InNbC2 in P3m1, P3m1 order with 12% unlike pairs by MACE-MPA-0 (machine-learned potential) => mean atomic volume 15.1 A^3/atom
diopside (calcium magnesium metasilicate) in No. 15 by r²SCAN => mean atomic volume 11.0 A^3/atom; vs experimental value: volume = 10.96 Å³/atom (297 K, diffraction)
monoclinic GeZrO4 in No. 11, +2% uniaxial strain along [010] by rigid-ion Morse (force field) (remark: doubtful: it relaxed to a cell whose proportions differ from the given one's by over 8%) => mean atomic volume 11.9 A^3/atom; vs experimental value: unstrained GeZrO4 (I41/a): volume = 10.41 Å³/atom (diffraction)
monoclinic MgZn7O8 in No. 6, -1.6% biaxial strain in the (010) plane by PBE => mean atomic volume 12.2 A^3/atom
monoclinic InAlS3 in No. 8, -3% uniaxial strain along [010] by PBE+D3(BJ) => mean atomic volume 20.3 A^3/atom
trigonal GaAlN2 in No. 156 by PBEsol => mean atomic volume 10.9 A^3/atom
monoclinic SnSiO4 in No. 4 by PBEsol => mean atomic volume 14.7 A^3/atom
hexagonal Fe2SSe in No. 187 by LDA => mean atomic volume 12.4 A^3/atom